{"compound": "NiPdSi2", "space_group": "No. 26", "method": "DFT (r2SCAN)", "rigidity modulus [GPa]": 77, "Young's modulus [GPa]": 202}
{"compound": "rock-salt barium telluride", "space_group": "No. 225", "method": "DFT-PBEsol", "total magnetic moment per atom [Bohr magnetons per atom]": 0.00}
{"compound": "Mg6TeS5", "space_group": "No. 12", "method": "hybrid DFT (HSE06)", "total magnetic moment per atom [Bohr magnetons per atom]": 0.00}
{"compound": "BaAgZn(11-24)", "space_group": "No. 194", "method": "DFT (r2SCAN)", "E_vac − E_F [eV]": 2.56}
{"compound": "D019 Co3Pt", "space_group": "No. 194", "method": "DFT (r2SCAN)", "V/N [Å^3/atom]": 12.0}
{"compound": "ScIr3B2", "space_group": "No. 191", "system": "wavelength: 633, thickness: 10", "method": "DFT-PBEsol", "b*": -1, "chroma C*": 1, "integrated solar absorptance A_sol of an optically flat surface [%]": 49, "visible light transmission (VLT) at 10 nm film thickness [%]": 23, "hyperbolic window width ΔE [eV]": 0.00, "reflectivity difference ΔR between polarisations at λ = 633 nm [points]": 5}
{"compound": "Ta3Ga2(221)", "space_group": "No. 127", "method": "DFT (r2SCAN)", "specific surface energy [J/m^2]": 2.56}
{"compound": "HfZn2Al", "space_group": "No. 123", "method": "DFT (r2SCAN)", "rigidity modulus [GPa]": 80, "Young's modulus [GPa]": 195}
{"compound": "Zr6Co2N", "space_group": "No. 14", "method": "DFT (r2SCAN)", "intraband plasma energy at the r2SCAN level [eV]": 1.72, "line resistivity at 8 nm linewidth and 300 K (square cross-section, r2SCAN) [μΩ-cm]": 202.6, "phonon-limited resistivity at 77 K from the Ziman formula (r2SCAN) [μΩ-cm]": 32.12, "Drude momentum relaxation time at T = 300 K calculated with r²SCAN [fs]": 8.3, "temperature coefficient of the phonon-limited resistivity at 300 K [% per K]": 0.360, "resistivity anisotropy ρ_max/ρ_min (r2SCAN)": 1.37}
{"compound": "ZrIrAl5", "space_group": "No. 123", "method": "Eliashberg theory (on r2SCAN's linear response, with PBEsol's spin-orbit correction)", "r2SCAN electronic specific heat coefficient γ, including any spin-orbit correction [mJ/(mol K²)]": 7.43, "anisotropic Eliashberg Tc with the r2SCAN functional (incl. SOC correction, if any) [K]": 0.4, "electron-phonon coupling constant λ": 0.38, "isotropic Eliashberg T_c [K]": 0.3, "intrinsic London penetration depth [nm]": 45, "clean-limit coherence length (r2SCAN, with any SOC correction) [nm]": 2655}
{"compound": "Tm2TeO6(201)", "space_group": "No. 136", "method": "DFT (r2SCAN)", "specific surface energy [J/m^2]": 1.53}
{"compound": "PdPt4Sb2", "space_group": "No. 123", "method": "r2SCAN+rVV10", "V/N [Å^3/atom]": 17.5}
{"compound": "Bi2Cu5B4O14", "space_group": "No. 2", "method": "r2SCAN+U", "remark": "the magnetic order is undecided", "total magnetic moment per atom [Bohr magnetons per atom]": 0.04}
{"compound": "Fe8Co2Ga", "space_group": "No. 12", "method": "r2SCAN+DMFT at 600 K with a fixed double counting", "relative change in resistivity for a tenfold reduction in the assumed scattering rate [%]": 5, "paramagnetic PF (DMFT, 600 K) [μW/(cm K²)]": 0.0, "κ_e(600 K) from paramagnetic DMFT [W/(m·K)]": 14.6}
{"compound": "InSCl", "space_group": "No. 14", "system": "temperature: 300", "method": "HSE06+D3", "lattice thermal conductivity along the most conductive direction at 300 K from the Boltzmann transport equation with HSE06 [W/(m·K)]": 1.44, "mean lattice contribution to the thermal conductivity at 300 K with all elements monoisotopic (Boltzmann equation, HSE06) [W/(m·K)]": 0.97, "Γ_4ph/Γ_total of heat-carrying modes (300 K, BTE, HSE06) [%]": 34.0, "Λ at κ_cum/κ_L = 0.5 (HSE06 phonon BTE, 300 K) [nm]": 7.8, "a-axis lattice thermal conductivity at 300 K (BTE, HSE06) [W/(m·K)]": 0.60, "lattice thermal conductivity along the b axis at 300 K from the Boltzmann transport equation with HSE06 [W/(m·K)]": 1.44}
{"compound": "LaMoO3", "space_group": "Pnma", "system": "temperature: 300", "method": "Boltzmann equation in r2SCAN+U", "mean fractional phonon linewidth ⟨Γ/ω⟩ at T = 300 K from r²SCAN+U [%]": 2.2, "wave-like tunneling fraction of the lattice thermal conductivity at 300 K from the Boltzmann transport equation with r2SCAN+U [%]": 7.19}
{"compound": "β′-TaRu", "method": "DFT (r2SCAN)", "V/N [Å^3/atom]": 15.7, "experimental value": "volume = 15.96 Å³/atom (diffraction)"}
{"compound": "ferroelectric lithium tantalate", "method": "G0W0@r2SCAN", "computed smallest direct gap from G₀W₀, neglecting the electron–hole interaction [eV]": 5.96}
{"compound": "BiAs3Te6", "space_group": "No. 160", "method": "HSE06+D3", "V/N [Å^3/atom]": 27.5}
{"compound": "Zn2TeSe", "space_group": "No. 160", "method": "perturbation theory (r2SCAN)", "clamped-ion permittivity ε_∞ used for AMSET transport calculations": 7.2}
{"compound": "ZnInAlSe4", "space_group": "I-4", "method": "ensemble Monte Carlo (on r2SCAN's valleys corrected by HSE06)", "(v_peak − v_d(2E_peak))/v_peak for electrons [%]": 23, "electron v_d,max [10⁷ cm/s]": 1.52, "E-field to attain 90% of max. electron velocity [kV/cm]": 34, "μ_e along the field (Monte Carlo) [cm²/(V s)]": 500, "field E_peak of maximum electron drift velocity [kV/cm]": 47, "average carrier energy for electrons under a 20 kV/cm applied field [eV]": 0.058}
{"compound": "chalcopyrite lithium indium diselenide", "method": "DFT (r2SCAN)", "optical dielectric constant": 5.37}
{"compound": "AgInSeS", "space_group": "No. 24", "method": "TASK", "computed energy difference ΔE_g between the smallest direct and fundamental band gaps in TASK [eV]": 0.00}
{"compound": "AgAlTe2", "space_group": "I-42d", "method": "r2SCAN+rVV10, for one domain at 0 K", "abs(d_33) [pC/N]": 0.0}